Nb2CoAl4 (Cm), spins ferromagnetic | r²SCAN | enthalpy of formation: -0.26 eV/atom
ordered Ti2Sn0.5Si0.5N (P-6m2, #187) | PBEsol (remark: without LO-TO splitting) | top zone-centre optical mode: 588 cm⁻¹
SrPbCuO2F2 (Cmcm) | SevenNet-0 (machine-learned potential) | V/N: 15.2 Å3/atom
SiTe (Cmc21, #36), input geometry: Cmc2_1, No. 36 | M06 | calculated E_g: 1.56 eV; vs observed: SiTe (amorphous): optical gap 1.24 eV (mobility edge to mobility edge transition, pump-probe reflectivity)
PICl6 (P-421m, #113), at 8 GPa | r2SCAN+D3(BJ) | strong-absorption edge at α = 10 × 10⁴ cm⁻¹: 3.315 eV | R at 589 nm: 16.00 % | index of refraction at 589 nm: 2.334 | absorption index k at 589 nm: 0.000 | index of refraction at 193 nm: 1.583 | absorption index k at 193 nm: 0.668
Y3Lu3Ta2O14 (C2, #5) | r²SCAN | hole effective mass (harmonic mean over directions): 1.770 mₑ
4H-ZnS (P63mc), -3% uniaxial strain along [1-100] | B3PW91 | calculated E_g: 3.54 eV; vs observed: unstrained ZnS (4H, P63mc): band gap 3.85 eV
RhPt5Cu4 (P4/mmm) | HSE06 | calculated E_g: 0.00 eV
ordered Sr0.25Ca0.75HfSb2 (R-3m, #166) | LAK | calculated E_g: 0.00 eV
MgYCu2 (P63/mmc, #194), at 20 GPa | PBEsol | DOS within ~0.2 eV of E_F: 0.699 states/eV per atom
ordered Sn0.5Si1.5O3 (R-3, #148) | r2SCAN+rVV10 (remark: doubtful) | average electron effective mass: 1.97 mₑ
Ni2Pd2Sn3 (Amm2, #38) | PBEsol | θ_D^el: 232.7 K
Bi2OS2 (P4/nmm, #129), -2.25% (001) biaxial strain, out-of-plane dimension fixed | r2SCAN+D3(BJ) | calculated E_g: 1.14 eV; vs observed: Bi2OS2 (P4/nmm): optical gap 0.99 eV (from a Tauc plot that assumes a direct transition, at an unstated temperature, by diffuse reflectance, on a powder)
CoCu3 (P4/nmm, #129) | HSE06 | DOS within ~0.2 eV of E_F: 0.318 states/eV per atom | spin polarization ratio near the Fermi energy: -25.98 %
AuCu3-type PuAl3 | r²SCAN (remark: not the ground state) | enthalpy of formation: -0.35 eV/atom; vs observed: PuAl3 (phase not stated): formation enthalpy -180.8 kJ/mol
C6H18Cr2N12 (R-3, #148), at 2 GPa | rVV10 | maximum local spin moment: 2.645 μ_B